DFT results

MS0 run on FeRh2In [P4/mmm], spins parallel finished: density of states within about 0.4 eV of the Fermi level = 0.444 states/eV per atom, spin polarisation near the Fermi level = -38.86 %, largest spin moment on one atom = 3.332 μB
r2SCAN meta-GGA run on NiZrGe [Pnma, #62], +1% axial strain in the [010] direction finished: density of states within about 0.4 eV of the Fermi level = 0.447 states/eV per atom, energy relative to the unstrained cell = 0.854 meV/atom, uniaxial stress, positive in tension = 1.810 GPa
HSE06 hybrid DFT run on Y4Co2Sn5 [C2/m], +1% biaxial strain in the (010) plane finished: density of states within about 0.4 eV of the Fermi level = 0.435 states/eV per atom, energy relative to the unstrained cell = 2.153 meV/atom, mean in-plane stress, positive in tension = 1.432 GPa
r2SCAN meta-GGA run on chromium(III) selenide [P-31c, #163], +3% equibiaxial strain in (0001) finished: density of states within about 0.4 eV of the Fermi level = 0.160 states/eV per atom, spin polarisation near the Fermi level = 85.78 %, largest spin moment on one atom = 3.244 μB, energy relative to the unstrained cell = 14.16 meV/atom, mean in-plane stress, positive in tension = 3.628 GPa [lab value: unstrained Cr2Se3 (R-3): ordered moment 2.6 μB (for Cr, 6.5 K, quoted from the magnetic structure study of Adachi et al.)]
vdW-DF-cx run on AuPd4Mn [P-1, #2] finished: density of states within about 0.4 eV of the Fermi level = 0.829 states/eV per atom, largest spin moment on one atom = 3.816 μB
rev-vdW-DF2 run on NbSeS [R-3m, #166] finished: density of states within about 0.4 eV of the Fermi level = 0.528 states/eV per atom
OFR2 run on Al6CuRu2 [C2/c, #15] finished: density of states within about 0.4 eV of the Fermi level = 0.478 states/eV per atom
MS0 run on Ag2CdSnSSe3 [Amm2] finished: density of states within about 0.4 eV of the Fermi level = 0.271 states/eV per atom
r²SCAN+D3(BJ) run on W4Te7S [Pm, #6] finished: density of states within about 0.4 eV of the Fermi level = 0.227 states/eV per atom
AM05 run on Ba2CoAuN2 [Pmmm] finished: density of states within about 0.4 eV of the Fermi level = 0.657 states/eV per atom, largest spin moment on one atom = 0.952 μB
vdW-DF-cx run on NbS2 [P63/mmc], -3% uniaxial strain along [11-20] finished: density of states within about 0.4 eV of the Fermi level = 0.573 states/eV per atom
r2SCAN meta-GGA run on NbSn3Se7Te [P3m1] finished: density of states within about 0.4 eV of the Fermi level = 0.499 states/eV per atom
LDA+SOC run on TaZr4Ge3 [I4/mcm, #140] finished: density of states within about 0.4 eV of the Fermi level = 0.695 states/eV per atom
vdW-DF-C09 run on Ag2CuAu9 [Cmmm, #65], external pressure of 4 GPa finished: density of states within about 0.4 eV of the Fermi level = 0.263 states/eV per atom
HISS run on MoTa2W6Nb3 [Immm, #71], external pressure of 3 GPa finished: density of states within about 0.4 eV of the Fermi level = 0.531 states/eV per atom
GAM run on Hf6SiGe5 [C2, #5] finished: density of states within about 0.4 eV of the Fermi level = 0.316 states/eV per atom
r2SCAN meta-GGA run on Fe3Ta2La [P4/mmm, #123], antiferromagnetic order between adjacent (100) planes finished: density of states within about 0.4 eV of the Fermi level = 0.732 states/eV per atom, largest spin moment on one atom = 1.350 μB
GGA-PBEsol run on SnCu6O8 [Fm-3m, #225], external pressure of 6 GPa finished: density of states within about 0.4 eV of the Fermi level = 0.424 states/eV per atom
HSE06 hybrid DFT run on PtNi3Ta8 [I4_122, #98] finished: density of states within about 0.4 eV of the Fermi level = 0.639 states/eV per atom
GGA-PBEsol run on tantalum ditelluride [Pa-3, #205] finished: density of states within about 0.4 eV of the Fermi level = 1.233 states/eV per atom
GGA-PBEsol run on Sc3Ag3CrSe8 [R-3m] finished: density of states within about 0.4 eV of the Fermi level = 0.465 states/eV per atom, spin polarisation near the Fermi level = 28.65 %, largest spin moment on one atom = 2.779 μB
r2SCAN meta-GGA run on Pb6Ru4Y [I-42m, #121] finished: density of states within about 0.4 eV of the Fermi level = 0.671 states/eV per atom
GGA-PBEsol run on B7N5P2 [R3m, #160] finished: density of states within about 0.4 eV of the Fermi level = 0.071 states/eV per atom
GGA-PBEsol run on FeGa4Al [I4/mcm] finished: density of states within about 0.4 eV of the Fermi level = 0.608 states/eV per atom, spin polarisation near the Fermi level = -13.84 %, largest spin moment on one atom = 0.431 μB
r2SCAN meta-GGA run on SrRuO3 [Pnma] finished: density of states within about 0.4 eV of the Fermi level = 0.822 states/eV per atom
BEEF-vdW run on NiFeCu2Zr8 [P422, #89], applied [001]–[110] shear of +1.8% finished: density of states within about 0.4 eV of the Fermi level = 1.260 states/eV per atom
BLYP run on TlMoOF2 [P4/mmm, #123], P4/mmm configuration finished: density of states within about 0.4 eV of the Fermi level = 0.554 states/eV per atom, largest spin moment on one atom = 0.000 μB
OFR2 run on Cu4Ge2Se3S3 [Pmm2, #25], Pmm2-type order, 56% pairs of dissimilar atoms finished: density of states within about 0.4 eV of the Fermi level = 0.179 states/eV per atom
DFT-LDA run on In3Se3S [R-3m, #166] finished: density of states within about 0.4 eV of the Fermi level = 0.325 states/eV per atom
optB86b-vdW run on iron mononitride [I4/mmm, #139] finished: density of states within about 0.4 eV of the Fermi level = 1.187 states/eV per atom, largest spin moment on one atom = 2.000 μB
GGA-PBEsol run on CuAg2BaF8 [I-4, #82] finished: density of states within about 0.4 eV of the Fermi level = 0.285 states/eV per atom, spin polarisation near the Fermi level = 24.87 %, largest spin moment on one atom = 0.545 μB
r2SCAN meta-GGA run on Pt4CoGe3 [I4/mmm, #139], using the CoPt4Cu3 cell parameters finished: density of states within about 0.4 eV of the Fermi level = 0.589 states/eV per atom, largest spin moment on one atom = 1.818 μB